DFT results

crystal & symmetry & case & experiment & functional & remark & result \\
\hline
TiNiGe2 & P4/nmm & - & - & DFT (LDA) & doubtful: it includes the strain energy of another functional's geometry & ΔH$_{f}$ -0.54 eV per atom \\
tetragonal Sc$_{4}$SiPS$_{2}$(100) surface & I$\bar{4}$m2 & 10.5 Å thick film & - & HISS & - & work function φ 3.46 eV \\
orthorhombic Sn$_{2}$InPd$_{2}$RhY$_{3}$(010) surface & Amm2 & 19.9 Å thick film & - & SOGGA & - & work function φ 3.41 eV \\
cubic Au$_{4}$LaCa$_{3}$ & Im$\bar{3}$m & neutral La-on-Au antisite, 32-site supercell & - & DFT-r2SCAN & - & avg. 1NN radial relaxation around the defect (+ outward, − inward) 0.192 Å; largest displacement of a host atom 0.247 Å \\
orthorhombic RuMnCaP$_{2}$ & F222 & - & - & DFT-PBEsol & - & mean atomic volume 15.1 Å3/atom \\
orthorhombic Li$_{9}$SbAs$_{2}$ & Immm & - & - & DFT-r2SCAN & - & static k value 23.2 \\
tetragonal AgPd$_{6}$Sb & P4/mmm & neutral O interstitial, 32-site supercell & - & DFT-r2SCAN & - & DOS near E$_{F}$ (about ±0.4 eV) 0.671 states/eV per atom \\
tetragonal UGeTe & I4/mmm & - & a = 4.106, c = 17.601 Å & DFT-PBEsol & - & cell length a 4.069 Å; c-axis lattice parameter 16.89 Å \\